TiAl2, (001) slab, thickness ~12 Å, Si replacing the outermost Al atoms; PBE; work function Φ 3.98 eV
SnSb2S2Te2 (space group R-3m), (10-11) surface, 3.5 Å film; LDA (remark: doubtful); work function Φ 4.81 eV
(111)-oriented L12 NiAu3 surface, 4.6 Å slab; PBE; work function Φ 5.41 eV
epsilon-Ag3Sn (space group Pmmn), (100) surface, 4.9 Å film; PBE; work function Φ 4.33 eV
CoSn2 (space group I4/mcm), (101) surface, 10.4 Å film; PBE; work function Φ 4.26 eV
(100)-oriented RuNiSi2 surface (space group Pmn21), 6.0 Å slab; HSE06 (remark: doubtful); work function Φ 4.82 eV
(100)-oriented ordered Ga0.5Al0.5 surface (space group Cmmm), 6.1 Å slab; PBEsol; work function Φ 4.47 eV
(10-10)-oriented NiAs-type NiS surface, 14.9 Å slab; WC; work function Φ 5.43 eV
(010)-oriented WGeSi surface (space group Cmcm), 8.1 Å slab; PBE; work function Φ 4.37 eV
L12 PtNi3 (space group Pm-3m), (111) surface, 8.4 Å film; PBE; work function Φ 5.19 eV
(111)-oriented L12 AuCu3 surface (space group Pm-3m), 6.5 Å slab; LDA; work function Φ 5.16 eV
(110)-oriented MnCoPdNi surface (space group Pmm2), 8.5 Å slab; PBEsol; work function Φ 4.86 eV
(001)-oriented TiAu4 surface (space group I4/m), 4.0 Å slab; PBEsol; work function Φ 5.06 eV
CoB, (100) slab, thickness: approx. 8 Å; PBE; work function Φ 4.35 eV
(11-20)-oriented NiCuAl3 surface (space group P3m1), 4.1 Å slab; LDA; work function Φ 4.84 eV
(100)-oriented MnP-type RhGe surface, 11.3 Å slab; PBE; work function Φ 4.54 eV
ZrSeTe (space group P3m1), ultrathin sheet, 5L; PBE+D3(BJ) (remark: doubtful); work function Φ 4.86 eV
(110)-oriented Ni5Li4Ga surface (space group P4/m), 13.2 Å slab; PBE; work function Φ 3.37 eV
(10-10)-oriented AuCuSn2 surface (space group P-3m1), 14.7 Å slab; PBE; work function Φ 4.27 eV
Hf2Te3S3 (space group Pm), sheet, 3 layers; r2SCAN+rVV10 (remark: doubtful); work function Φ 5.01 eV
NiGaS2Br2 (space group Pmm2), sheet, 2 layers; LDA; work function Φ 5.95 eV
(001)-oriented Mo2CoS4 surface (space group C2/m), 10.8 Å slab; r2SCAN; work function Φ 5.27 eV
LiPd, (11-20) slab, thickness: approx. 10 Å; r2SCAN; work function Φ 3.39 eV
HfSeTe (space group P-3m1), sheet, 4 layers; LDA; work function Φ 5.02 eV
Ba2IrO4, (001) slab, ≈13-Å-thick layer with the outermost Ba substituted by Pb, indices in the ordered crystal's lattice basis; revPBE; work function Φ 3.29 eV
(0001)-oriented hcp Sc surface, 5.1 Å slab; PBEsol; work function Φ 3.42 eV [expt.: Sc (P63/mmc): work function = 3.5 eV]
TaMoSe4, ultrathin sheet; r2SCAN; work function Φ 5.60 eV
(010)-oriented HfTiN surface (space group Cmmm), 14.9 Å slab; AM05; work function Φ 2.99 eV
(100)-oriented MnP-type PtSi surface, 5.6 Å slab; optB88-vdW; work function Φ 5.35 eV [expt.: PtSi (Pnma): work function = 5.4 eV (approximate mid-value of reported values)]
(100)-oriented ThCoSi3 surface (space group I4mm), 8.3 Å slab; r2SCAN+rVV10; work function Φ 3.92 eV
(110)-oriented YPdGe surface (space group F-43m), 6.8 Å slab; r2SCAN; work function Φ 3.51 eV
(0001)-oriented NbMo2 surface (space group P-3m1), 5.6 Å slab; rVV10; work function Φ 4.11 eV